{"compound": "BaAu2SiTe3Se", "space_group": "P1", "method": "DFT-LDA", "computed band gap Eg [eV]": 0.6}
{"compound": "Rb2Na2STe", "space_group": "P4mm", "method": "r2SCAN meta-GGA", "electron effective mass [m0]": 0.28}
{"compound": "GeSi3", "space_group": "P-6m2", "system": "under biaxial strain of -1% in the (0001) plane", "method": "DFT-LDA", "computed band gap Eg [eV]": 0.2}
{"compound": "Ga3AlP4", "space_group": "Pm", "method": "r2SCAN meta-GGA", "formation energy [eV atom⁻¹]": -0.6}
{"compound": "BeSe", "space_group": "P42/mnm", "method": "DFT (PBEsol)", "lowest Γ-point phonon frequency excluding acoustic modes (imaginary reported as negative) [cm-1]": 36.75, "orientation-averaged phonon thermal conductivity at 300 K [W/(m K)]": 39.06, "κph(300 K) perpendicular to the c axis [W/(m K)]": 31.77, "κL,c(300 K) [W/(m K)]": 53.66, "mean κ_lat of the monoisotopic crystal at T = 300 K [W/(m K)]": 51.07}
{"compound": "Ti3Pd5", "space_group": "P4/mmm", "system": "under biaxial strain of -1.6% in the (110) plane", "method": "DFT (PBEsol)", "remark": "without LO-TO splitting", "highest phonon wavenumber at q = 0 (without LO–TO splitting) [cm-1]": 280}
{"compound": "KLa2NbO6", "space_group": "C2/m", "system": "(010) in-plane biaxial strain of +3%, no out-of-plane cell relaxation", "method": "r2SCAN meta-GGA", "strain energy Es [meV/atom]": 18.10, "⟨σ∥⟩ (tension positive) [GPa]": 5.470}
{"compound": "BaTaNO2", "space_group": "P4mm", "experiment": "BaTaNO2 (alloy, Pm-3m): static permittivity = 220 (film, low-frequency dielectric measurement)", "method": "r2SCAN+D3(BJ)-ATM", "total (electronic + ionic) dielectric constant": 34}
{"compound": "Be3MgS2Se2", "space_group": "R3m", "method": "r2SCAN meta-GGA", "mean atomic volume [Å^3/atom]": 18}
{"compound": "Cs2K3NaH4Cl2", "space_group": "C2", "method": "PET-MAD-S 1.6+D3(BJ) (machine-learned potential)", "lowest Γ-point phonon frequency excluding acoustic modes (imaginary reported as negative) [cm-1]": 43.82}
{"compound": "PtAu2", "space_group": "P-3m1", "method": "HISS", "mean atomic volume [Å^3/atom]": 17}
{"compound": "VAu4", "space_group": "I4/mmm", "method": "HSE03", "mean atomic volume [Å^3/atom]": 17}
{"compound": "Pd2RhAl", "space_group": "P4/mmm", "method": "HISS", "K0 [GPa]": 202}
{"compound": "Rh2CuGe", "space_group": "P4/mmm", "method": "DFT-LDA", "remark": "doubtful: it includes the strain energy of another functional's geometry", "formation energy [eV atom⁻¹]": -0.3}
{"compound": "Hf2InN", "space_group": "R-3m", "method": "MACE-MPA-0 (machine-learned potential)", "lowest Γ-point phonon frequency excluding acoustic modes (imaginary reported as negative) [cm-1]": 78.27}
{"compound": "MgTaCo2", "space_group": "P4/mmm", "system": "under biaxial strain of +0.8% in the (001) plane", "method": "DFT (PBEsol)", "magnetic moment per atom [μB/atom]": 0.1}
{"compound": "GaAlBSb3", "space_group": "Imm2", "method": "DFT (PBEsol)", "K0 [GPa]": 64}
{"compound": "NaInSnF6", "space_group": "P312", "method": "r2SCAN meta-GGA", "remark": "doubtful: two programs disagree under PBEsol", "length of lattice vector c [Å]": 5.573}
{"compound": "tetragonal lead titanium oxide", "system": "under biaxial strain of +3% in the (100) plane", "experiment": "unstrained PbTiO3 (tetragonal perovskite, P4mm): a = 3.903, c = 4.152 Å", "method": "r2SCAN meta-GGA", "remark": "doubtful: two programs disagree under PBEsol", "length of lattice vector c [Å]": 4.621}
{"compound": "Ta8Al2SiGe", "space_group": "P422", "method": "WC", "DOS within ~0.4 eV of EF [states/eV per atom]": 0.624}
{"compound": "TiCoPtGa", "space_group": "I-4m2", "system": "under 4 GPa", "method": "TM", "computed band gap Eg [eV]": 0.0}
{"compound": "3R-niobium(IV) selenide", "method": "DFT-LDA", "DOS within ~0.2 eV of EF [states/eV per atom]": 0.873, "average vF [10⁵ m/s]": 2.677}
{"compound": "Cs2RuZnC6N6", "space_group": "Fm-3m", "method": "WC", "computed band gap Eg [eV]": 4.6}
{"compound": "B2PSb", "space_group": "R3m", "system": "under biaxial strain of +4.5% in the (0001) plane", "method": "PBEsol+D3(BJ)", "computed lowest direct bandgap [eV]": 0.888}
{"compound": "rhenium nitride tetrachloride", "space_group": "I4", "system": "under 6 GPa", "method": "TASK", "computed band gap Eg [eV]": 1.1}
{"compound": "Pb2SnS2Te", "space_group": "P3m1", "method": "r2SCAN meta-GGA", "lattice constant a [Å]": 4.320, "length of lattice vector c [Å]": 10.60, "crystal density [g cm⁻³]": 7.029, "mean NN distance [Å]": 2.980}
{"compound": "Ta2AsP", "space_group": "Cm", "method": "DFT (PBEsol)", "formation energy [eV atom⁻¹]": -0.8}
{"compound": "BaRhInSn", "space_group": "R3m", "method": "PET-OMat-S (machine-learned potential)", "lowest Γ-point phonon frequency excluding acoustic modes (imaginary reported as negative) [cm-1]": 70.91}
{"compound": "Ca2LaAlN", "space_group": "P4/mmm", "method": "PET-MAD-S 1.6 (machine-learned potential)", "remark": "without LO-TO splitting", "highest phonon wavenumber at q = 0 (without LO–TO splitting) [cm-1]": 315}
{"compound": "CdAg5", "space_group": "P4/mmm", "method": "DFT (PBEsol)", "bulk resistivity at room temperature [μΩ-cm]": 3}
{"compound": "Co2AgAl", "space_group": "P3m1", "method": "r2SCAN meta-GGA", "lowest Γ-point phonon frequency excluding acoustic modes (imaginary reported as negative) [cm-1]": 70.88}
{"compound": "GdPt5Al2", "space_group": "I4/mmm", "method": "HSE06 hybrid DFT", "DOS within ~0.2 eV of EF [states/eV per atom]": 0.182, "spin polarization ratio near the Fermi energy [%]": -5.81, "Hill-averaged shear modulus GH [GPa]": 73.84, "VRH-averaged elastic modulus E [GPa]": 195.5, "elastic tensor component C11 [GPa]": 269.2, "elastic tensor component C12 [GPa]": 148.5}